Calculated properties

Mn2FePt3 (space group Cmmm, orthorhombic) (at the lattice parameters of Mn2FeNi3) was studied in LAK, where its N(E) within ~0.2 eV of E_F equals 0.906 states/eV per atom. Al4ZrC4 (space group P-3m1, trigonal) (ε_[1-100] = -2%, uniaxial) was studied in r²SCAN, where its V/N equals 12 Å3/atom. InGaSb2 (space group P3m1, trigonal) was studied in GGA-PBEsol, where its a-axis lattice constant equals 4.451 Å, its cell parameter along the c axis equals 7.357 Å, its crystallographic density D_x equals 5.630 g cm⁻³ and its mean nearest-neighbor separation equals 2.698 Å. Within HSE06@PBE, MgCdS2 (space group P3m1, trigonal) (at the lattice parameters of MgCdSe2) is found to have a calculated lowest direct bandgap of 2.361 eV. corundum-type Ti2O3 (space group R-3c) (-0.5% uniaxial strain along [11-20]) was studied in GGA-PBE (remark: doubtful), where its N(E) within ~0.2 eV of E_F equals 0.425 states/eV per atom. Ta2MoCo9 (space group R3m, rhombohedral) (biaxially strained by +1.6% in the (0001) plane) was studied in GGA-PBEsol (remark: doubtful), where its energy relative to the unstrained structure equals 9.685 meV/atom. fergusonite YNbO4 (space group C2/c, monoclinic) was studied in HSE06@PBE, where its calculated E_gap equals 5.6 eV. Experiment gives YNbO4 (C2/c) a band gap of 4.1 eV (powder, absorption edge and luminescence excitation). PbCdSe2 (space group R-3m, rhombohedral) (biaxially strained by +3% in the (0001) plane) was studied in GGA-PBEsol, where its V/N equals 26 Å3/atom.